DFT results

ordered In₀.₈Ga₀.₂Bi (R3m, No. 160) ((0001) biaxial strain, ε∥ = +2.25%, ε⊥ = 0) was studied in PBE+D3(BJ) (remark: doubtful), where its density of states within about 0.2 eV of the Fermi level equals 0.126 states/eV per atom. VSi₂ (I4/mmm, No. 139) (lattice fixed to that of WSi₂) was studied in PBEsol, where its density of states within about 0.2 eV of the Fermi level equals 0.441 states/eV per atom and its mean Fermi velocity equals 4.817 10⁵ m/s. Within r2SCAN, Ni3Zn3GaAs (Amm2) (on the lattice of Ni3Zn3GaSb) is found to have a density of states within about 0.2 eV of the Fermi level of 0.468 states/eV per atom. Within PBEsol, TaMnB₂ (Amm2, No. 38) (biaxial ε∥ = +1.5%, (010) plane) is found to have a density of states within about 0.2 eV of the Fermi level of 0.526 states/eV per atom, a mean Fermi velocity of 3.035 10⁵ m/s, a spin polarisation near the Fermi level of 34.90 %, a largest spin moment on one atom of 1.778 μB, an energy relative to the unstrained cell of 6.416 meV/atom and a mean in-plane stress, positive in tension of 7.305 GPa. Within r2SCAN, TaWCo3Cu (R3m) (-0.5% biaxial strain in the (0001) plane) is found to have a density of states within about 0.2 eV of the Fermi level of 1.246 states/eV per atom. Within r2SCAN, Ni₄AuCuSn₂ (R3̄m, No. 166) is found to have a density of states within about 0.2 eV of the Fermi level of 0.510 states/eV per atom. CaCdSn (P6̄2m, No. 189) (strained +3.38% in shear between [112̄0] and [11̄00]) was studied in LDA (remark: doubtful), where its density of states within about 0.2 eV of the Fermi level equals 0.129 states/eV per atom. IrPtSi₂ (Pmm2, No. 25) was studied in WC, where its density of states within about 0.2 eV of the Fermi level equals 0.381 states/eV per atom and its mean Fermi velocity equals 4.988 10⁵ m/s. Within PBEsol, NiAs-type IrSn (uniaxial [11̄00] strain of +4.5%, laterally clamped) is found to have a density of states within about 0.2 eV of the Fermi level of 0.497 states/eV per atom and a mean Fermi velocity of 6.293 10⁵ m/s. Ni₂InSb (P2₁, No. 4) (under 12 GPa pressure) was studied in LDA (VWN), where its density of states within about 0.2 eV of the Fermi level equals 0.406 states/eV per atom. Ti2Nb2VN5 (I4mm) (+2% biaxial strain in the (100) plane) was studied in LDA, where its density of states within about 0.2 eV of the Fermi level equals 0.523 states/eV per atom. VMoO₅ (Amm2, No. 38) was studied in PBEsol, where its density of states within about 0.2 eV of the Fermi level equals 0.402 states/eV per atom, its spin polarisation near the Fermi level equals 58.54 % and its largest spin moment on one atom equals 0.417 μB. Experimentally, VMoO5 (P4/n) has an ordered moment of 0.41 μB (for V, 2 K, neutron powder diffraction).